{"formula": "K₄Ta₂Se₉", "sg": "P1̄", "xc": "DFT-r2SCAN", "shear modulus [GPa]": 7, "E-modulus [GPa]": 17}
{"formula": "Lu₃TaO₇", "sg": "C222₁", "xc": "DFT-r2SCAN", "formation energy [eV per atom]": -3.66}
{"formula": "LiMgGaO₃", "sg": "Cmc2₁", "case": "(010)-oriented surface", "xc": "band alignment in G0W0 (on r2SCAN's bands)", "IP (G0W0) [eV]": 7.76, "E_vac − E_CBM (G0W0, most stable face) [eV]": 2.01}
{"formula": "Hf5Pd3", "sg": "P63/mcm", "case": "(10-12) surface", "xc": "DFT-r2SCAN", "remark": "perhaps lowered by a distortion", "specific surface energy [J m⁻²]": 1.67}
{"formula": "Sr₂ZrTiN₄", "sg": "P4/nmm", "xc": "HSEsol", "calculated minimum direct energy gap [eV]": 1.65, "calculated energy gap including spin-orbit interaction [eV]": 1.62, "ρ [g/cm3]": 5.04, "E_hull (compound itself excluded from the hull) [meV atom⁻¹]": 22}
{"formula": "RbNa₂", "sg": "P6/mmm", "xc": "DFT-r2SCAN", "formation energy [eV per atom]": 0.05}
{"formula": "CsNb2O4", "sg": "Pmmn", "xc": "DFT-r2SCAN", "formation energy [eV per atom]": -2.57}
{"formula": "BiHf₄Zr₃O₁₆", "sg": "P1", "case": "(212)-oriented surface", "xc": "DFT-r2SCAN", "specific surface energy [J m⁻²]": 1.20}
{"formula": "Ta₂V₄O₉", "sg": "P3̄c1", "case": "(011̄2)-oriented surface", "xc": "DFT-r2SCAN", "remark": "on (01−12), next to O and V", "r²SCAN barrier height E_b for dissociative chemisorption of gaseous H₂ [eV]": 0.18, "dissociation barrier of adsorbed H₂ (r2SCAN) [eV]": 0.55, "transition-state (TS) energy for H₂ splitting at the r2SCAN level [eV]": 0.18, "r2SCAN dissociative adsorption energy of H₂ (adjacent fragments) [eV]": -0.24}
{"formula": "Sn₃O₄", "sg": "P2₁/c", "xc": "r2SCAN+rVV10", "shear modulus [GPa]": 35, "E-modulus [GPa]": 81}
{"formula": "Hg₃Ga₂S₆", "sg": "P2₁", "case": "no spin", "xc": "DFT-r2SCAN", "cell volume per atom [Å3/atom]": 23.8}
{"formula": "Y₂WO₆", "sg": "P321", "xc": "DFT-r2SCAN", "B_0 [GPa]": 103}
{"formula": "La₃BeCN₂", "sg": "P4/mmm", "case": "(110)-oriented surface", "xc": "DFT-r2SCAN", "specific surface energy [J m⁻²]": 0.67}
{"formula": "Zr₂IrAu₃", "sg": "Amm2", "case": "(100)-oriented surface, sites: 2", "xc": "the study of adsorption in the RPA (on RPBE's orbitals and r2SCAN's structures)", "CO adsorption energy (RPA) [eV]": -1.60, "RPA energy of atop CO relative to its most stable non-atop site [eV]": 0.07}
{"formula": "Sr3Ga2O6", "sg": "I4/mmm", "xc": "DFT-HSE06", "cell volume per atom [Å3/atom]": 13.6}
{"formula": "Ba₄Sr₂Ti₂V₃O₁₆", "sg": "I4/mmm", "xc": "DFT-r2SCAN", "ρ [g/cm3]": 5.96, "E_hull (compound itself excluded from the hull) [meV atom⁻¹]": 47, "cohesive energy of the solid [eV per atom]": 6.13, "DOS at the Fermi level [per eV per atom]": 0.13}
{"formula": "Mg2HfO4", "sg": "P4122", "xc": "DFT-HSE06", "calculated energy band gap [eV]": 6.59}
{"formula": "MnW₄(NO)(N₃)₂₃", "sg": "P1", "xc": "r2SCAN+rVV10", "maximum local moment m_max [μB]": 3.92, "magnetisation μ_0M [T]": 0.00, "energetic preference for ferromagnetism over the lowest-lying alternative ordering [meV per magnetic atom]": -4}
{"formula": "K3AgMg4(PO4)4·4H2O", "sg": "P1", "xc": "DFT-r2SCAN", "shear modulus [GPa]": 27, "E-modulus [GPa]": 69}
{"formula": "La₂Mn₂Ni₁₅", "sg": "R3̄m", "case": "(101̄1)-oriented surface", "xc": "DFT-r2SCAN", "E_ads(O) from r2SCAN [eV]": -1.19}
{"formula": "Cd₂(SO₄)S", "sg": "I4̄2d", "case": "(110)-oriented surface", "xc": "DFT-r2SCAN", "valence band maximum below the vacuum level [eV]": 7.52}
{"formula": "InAl2P3", "sg": "Cc", "xc": "the study of doping limits (r2SCAN, against HSE06's band edges)", "depth of the n-type pinning level below the bottom of the conduction band [eV]": -0.49, "lowest Fermi level attainable by p-type doping, referenced to the VBM [eV]": -0.10, "lower of the n-type and p-type doping limits [eV]": -0.49}
{"formula": "RbNaO", "sg": "R3̄m", "xc": "r2SCAN+rVV10", "B_0 [GPa]": 20}
{"formula": "HfAs₂", "sg": "Pnma", "case": "pH: 7", "xc": "a Pourbaix diagram (r2SCAN, with tabulated energies of ions and oxides)", "aqueous decomposition free energy ΔG_pbx at 0 V and pH 7 [eV per atom]": 1.41, "dissolved plus gaseous atom fraction on an O- and H-free basis (pH = 7, E = 0 V) [%]": 0.00, "volume ratio of oxygen-containing solid products to the parent phase at pH 7 and 0 V": 0.6}
{"formula": "SrCe₂O₄", "sg": "Cmcm", "case": "(023)-oriented surface", "xc": "DFT-r2SCAN", "specific surface energy [J m⁻²]": 0.91}
{"formula": "TlIn₃O₃(OH)₅F", "sg": "Pmn2₁", "case": "element: H", "xc": "HSE06+D3", "mean hydrogen binding energy at interstitial sites [eV]": 0.90, "relative volume change on filling with hydrogen [%]": 7.1, "calculated bandgap of the H-filled structure [eV]": 1.98}
{"formula": "Eu2Te4O11", "sg": "C2/c", "xc": "DFT-r2SCAN", "remark": "the magnetic order is undecided", "magnetic moment [μB/atom]": 0.71}
{"formula": "α-CuAlCl₄", "xc": "r2SCAN+rVV10", "cell volume per atom [Å3/atom]": 23.4, "experiment": "CuAlCl4 (Pna21): volume = 25.06 Å³/atom (293 K, diffraction)"}
{"formula": "PbCu₂O₃", "sg": "C2/m", "xc": "r2SCAN+U+rVV10", "magnetic moment [μB/atom]": 0.00}
{"formula": "Ho3As5O12", "sg": "R3", "case": "(3-2-12) surface", "xc": "DFT-r2SCAN", "remark": "perhaps lowered by a distortion", "specific surface energy [J m⁻²]": 0.71}
{"formula": "CsXe₃₄I", "sg": "P6̄m2", "xc": "rev-vdW-DF2", "cell volume per atom [Å3/atom]": 57.7}
{"formula": "RaSn₂O₅", "sg": "P1̄", "case": "(121̄)-oriented surface", "xc": "DFT-r2SCAN", "remark": "about 0.9 eV more on a face of like energy", "semilocal IP [eV]": 5.82, "electron affinity (semilocal DFT) [eV]": 2.83}